DFT results

Task: estimate the QSGW result for 2H-CuO₂Y.
Answer: theoretical bandgap energy 5.21 eV
Experiment gives CuO2Y (phase not stated) an optical gap of 3.5 eV.

Q: What does HSE06 give for BaNi₄Si₄Sr₃ in I4mm, tetragonal?
A: The theoretical bandgap energy is 0.00 eV.

Q: What does MS2 give for NaSrBi in F-43m?
A: The theoretical bandgap energy is 1.06 eV.

Task: estimate the PBEsol result for Ag₂Au₂La in I4/mmm, tetragonal.
Answer: theoretical bandgap energy 0.00 eV

Q: What does HSE06+D3(BJ) give for Al3VO4Cl4 in Fmm2 (on the lattice of Sc3VO4Cl4)?
A: The theoretical bandgap energy is 3.28 eV.

Q: What does HSE12s+SOC give for I₅LiSn₂ in C2, monoclinic (uniaxial strain ∥ [100]: +2%, transverse dimensions constant)?
A: The theoretical bandgap energy is 1.60 eV.

Q: What does HISS give for HfS₂Se₂Te₂Zr₂ in Cm, monoclinic ((001) biaxial strain, ε = +2.4%) (remark: doubtful)?
A: The theoretical bandgap energy is 0.41 eV.

Task: estimate the PBEsol result for NbPt in Amm2, orthorhombic (uniaxial strain ε = +0.5% along [001]).
Answer: theoretical bandgap energy 0.00 eV
In the lab, unstrained NbPt (phase not stated) shows a band gap of 0 eV (a metal, no gap).

Q: What does r2SCAN0 give for ordered GaP₀.₂₅As₀.₇₅ in Pmm2, orthorhombic?
A: The theoretical bandgap energy is 2.55 eV.
In the lab, GaP0.25As0.75 (alloy, F-43m) shows a band gap of 1.72 eV (film, photoluminescence).

Task: estimate the HSE06 result for Cu₂In₂S₃Te in C2, monoclinic ([100]–[010] shear strain: +2.4%).
Answer: theoretical bandgap energy 1.14 eV

Q: What does rVV10 give for Hf₂Se₄Te₂Ti in P3m1, trigonal ([112̄0]–[0001] shear strain: +4.5%)?
A: The theoretical bandgap energy is 0.00 eV.

Q: What does LDA give for HgNa₂S₄Si in I4̄2m, tetragonal (uniaxial strain ε = -1.5% along [110])?
A: The theoretical bandgap energy is 1.30 eV.

Task: estimate the optB86b-vdW result for AlC₂V₄Zn in P6̄m2, hexagonal.
Answer: theoretical bandgap energy 0.00 eV

Task: estimate the DD-PBE0 result for F in I4/m (at 1 GPa).
Answer: theoretical bandgap energy 12.34 eV

Task: estimate the HSE06 result for Rb2Li2CaZnSe4 in C222 (+2.25% shear strain between [010] and [001]).
Answer: theoretical bandgap energy 3.04 eV

Task: estimate the PBEsol+D3 result for GaLi₂Te₄Tl in I4̄, tetragonal (uniaxial strain ε = -1% along [001]).
Answer: theoretical bandgap energy 0.96 eV